Crystal; Symmetry; System; Theory; Volume [Å³ per atom]; measured
ZnMnWBr7; C2/m; -; r²SCAN+U+rVV10; 29.2; -
CoO(OH); Pmn21; no spin; DFT-r2SCAN; 6.8; CoO(OH) (P63/mmc): volume = 7.77 Å³/atom (diffraction)
CaFeC2; Amm2; -; DFT-r2SCAN; 13.1; -
B1 ZrN; -; -; DFT-PBE; 12.1; volume = 11.99 Å³/atom (diffraction)
NaRu2P2; I4/mmm; -; DFT-r2SCAN; 15.5; -
RbBF4; I41/amd; -; DFT-r2SCAN; 14.8; RbBF4 (Pnma): volume = 15.61 Å³/atom (diffraction)
Tb2TeO6; P312; -; DFT-r2SCAN; 13.9; -
(SCl3)(SO3Cl); P-1; -; r²SCAN+D4; 20.8; -
Cs4Pb4Sn5; I4mm; -; DFT-r2SCAN; 46.9; -
Ba2Mn3Sb2O2; I4/mmm; -; r²SCAN+rVV10; 21.5; -
Nb2Pb15S3; P-6m2; -; r²SCAN+rVV10; 27.0; -
half-Heusler LiAlSn; F-43m; -; DFT-PBE; 22.4; -